Compound; Symmetry; Case; expt.; Theory; Remark; Result
trigonal Zn₂Mg₂S₃Se; P3m1; Sb_Se, 1-in-4 replacement; -; HSEsol; -; "calculated widest gap near the Fermi level 1.534 eV; calculated gap between filled and empty levels 0.000 eV"
Ge3Si3N8; Pm; -; -; HSE06; -; "calculated widest gap near the Fermi level 4.516 eV; calculated gap between filled and empty levels 4.516 eV"
monoclinic Cd₂Mg₂SeTe₃; C2; Sb_Te (site 1 of 2), dopant: Sb, 5.56%; -; HSE06@PBE; -; "calculated widest gap near the Fermi level 1.156 eV; calculated gap between filled and empty levels 0.695 eV; net spin moment of the cell 1 μB; largest spin moment on one atom 0.192 μB"
Ga5AlN5P; R3; neutral P-on-N antisite (site 3 of 3), 24-atom cell; -; HSE06; -; "calculated widest gap near the Fermi level 1.853 eV; calculated gap between filled and empty levels 1.853 eV"
monoclinic VNbTa₂O₁₀; Pm; N_O (site 9 of 10), dopant: N, 5%; -; LDA+U; doubtful; calculated widest gap near the Fermi level 1.080 eV
InAlPAs; R3m; neutral O interstitial, 28-atom cell; -; HSE06@PBE; -; "calculated widest gap near the Fermi level 1.382 eV; calculated gap between filled and empty levels 1.382 eV"
rock-salt LiH; -; -; -; HSE06; -; "calculated widest gap near the Fermi level 3.961 eV; calculated gap between filled and empty levels 3.961 eV"
GaAl3O6; R3; Ge substituting for Ga, 1 in 4; GaAl3O6 (alloy, R-3c): band gap = 7.88 eV (film, XPS energy-loss onset); r2SCAN; -; "calculated widest gap near the Fermi level 3.563 eV; calculated gap between filled and empty levels 0.532 eV"
monoclinic K₂H₄PN; Pm; Ca_K (14-fold site), 1-in-8 replacement; -; PBE; -; "calculated widest gap near the Fermi level 1.948 eV; calculated gap between filled and empty levels 0.000 eV"
CuAu-ordered AlGaAs2; P-4m2; neutral Al-on-Ga antisite, 32-atom cell; -; PBE+D3(BJ); -; "calculated widest gap near the Fermi level 0.961 eV; calculated gap between filled and empty levels 0.961 eV"
trigonal ordered Mo₀.₅W₀.₅Se₂; P3̄m1; neutral Vac_Se (site 2 of 4), supercell size: 36 atoms; Mo0.5W0.5Se2 (monolayer, P63/mmc): optical gap = 1.57 eV (monolayer, 300 K, photoluminescence); GFN1-xTB (tight binding); doubtful: it relaxed to a cell whose proportions differ from the given one's by over 8%; "calculated widest gap near the Fermi level 0.462 eV; calculated gap between filled and empty levels 0.462 eV"
cubic CoSbS; P2₁3; P_S, 1-in-8 replacement; undoped CoSbS (Pbca): band gap = 0.62 eV (single crystal, 10 K, absorption edge in optical conductivity); PBE; -; "calculated widest gap near the Fermi level 0.389 eV; calculated gap between filled and empty levels 0.000 eV"
monoclinic BiSb₃Se₃Te₃; Pm; -; -; HSE06@PBE; -; "calculated widest gap near the Fermi level 0.377 eV; calculated gap between filled and empty levels 0.377 eV"
trigonal Ga₅InP₆; P3m1; -; -; HSE06@PBE; -; "calculated widest gap near the Fermi level 1.688 eV; calculated gap between filled and empty levels 1.688 eV"
2H-MoSe₂; P6₃/mmc; (0001) biaxial strain, ε_∥ = +3%; unstrained MoSe2 (2H, P63/mmc): band gap = 1.08 eV (300 K, photocurrent spectroscopy); B3LYP; -; "calculated widest gap near the Fermi level 1.588 eV; calculated gap between filled and empty levels 1.588 eV"
trigonal Al₃Ga₂In₃N₈; P3m1; neutral Al_Ga (site 2 of 2), supercell size: 48 atoms; -; r2SCAN; -; "calculated widest gap near the Fermi level 0.762 eV; calculated gap between filled and empty levels 0.762 eV"
orthorhombic TiSiO₄; Cmmm; -; -; LAK; -; "calculated widest gap near the Fermi level 1.758 eV; calculated gap between filled and empty levels 1.758 eV"
hexagonal MgLa₄OS₆; P6₃mc; Bi_Mg, 1-in-4 replacement; -; PBE0+D3(BJ); -; "calculated widest gap near the Fermi level 2.525 eV; calculated gap between filled and empty levels 0.000 eV; net spin moment of the cell 1 μB; largest spin moment on one atom 0.180 μB"
GeSiO4; Cmmm; Fe substituting for Si, 1 in 4; -; PBEsol; -; "calculated widest gap near the Fermi level 0.516 eV; calculated gap between filled and empty levels 0.516 eV"
trigonal Sn₂PbC₃; P3m1; In_Sn (site 2 of 2), 1-in-8 replacement; -; HSE03; -; "calculated widest gap near the Fermi level 0.527 eV; calculated gap between filled and empty levels 0.000 eV"
orthorhombic LiSi₂N₃; Cmc2₁; neutral Vac_Si, supercell size: 36 atoms; undoped LiSi2N3 (Cmc21): band gap = 6.4 eV (powder); HSE03; -; "calculated widest gap near the Fermi level 4.088 eV; calculated gap between filled and empty levels 0.755 eV; net spin moment of the cell 4 μB; largest spin moment on one atom 1.099 μB"
GeSi2N4; Pm; neutral Ge-on-Si antisite (site 2 of 4), 28-atom cell; -; PBEsol; -; "calculated widest gap near the Fermi level 3.588 eV; calculated gap between filled and empty levels 3.588 eV"
orthorhombic AlGaAsSb; Pmm2; Ge_As, 1-in-8 replacement; -; r²SCAN+rVV10; -; "calculated widest gap near the Fermi level 0.438 eV; calculated gap between filled and empty levels 0.000 eV"
SiO2; C2; neutral O vacancy (site 3 of 5), 24-atom cell; undoped SiO2 (P3221): optical gap = 9.65 eV (low-loss EELS onset); HSE06@PBE; -; "calculated widest gap near the Fermi level 6.179 eV; calculated gap between filled and empty levels 6.179 eV"
hexagonal LiCsSO₄; P6₃; -; -; LDA; -; "calculated widest gap near the Fermi level 5.147 eV; calculated gap between filled and empty levels 5.147 eV"
NaH2As3O9; P-1; -; -; r2SCAN; -; "calculated widest gap near the Fermi level 3.386 eV; calculated gap between filled and empty levels 3.386 eV"
tetragonal InSc₂YN₄; I4̄m2; Zn_In, -0.75% biaxial strain in the (001) plane, 1/5 doping; -; HSEsol; -; "calculated widest gap near the Fermi level 1.531 eV; calculated gap between filled and empty levels 0.000 eV"
2H-WTe₂; P6₃/mmc; Br_Te, 1-in-16 replacement; WTe2 (1T' monolayer, Pmn21): band gap = 0.06 eV (monolayer, film, ARPES); r2SCAN; -; "calculated widest gap near the Fermi level 0.267 eV; calculated gap between filled and empty levels 0.000 eV"
cubic TaKO₃; -; -; band gap = 3.57 eV (cubic perovskite, electroreflectance); HSE06; -; "calculated widest gap near the Fermi level 3.508 eV; calculated gap between filled and empty levels 3.508 eV"
hexagonal HfC; P6₃mc; -; -; PBE0; -; "calculated widest gap near the Fermi level 2.169 eV; calculated gap between filled and empty levels 2.169 eV"
orthorhombic GaAlIn₂P₃As; Amm2; -; -; PBEsol; -; "calculated widest gap near the Fermi level 0.708 eV; calculated gap between filled and empty levels 0.708 eV"
rhombohedral ordered Mg₀.₅Hg₀.₅Te; R3m; Ag_Mg, 1-in-7 replacement; -; PBEsol; -; "calculated widest gap near the Fermi level 0.216 eV; calculated gap between filled and empty levels 0.000 eV"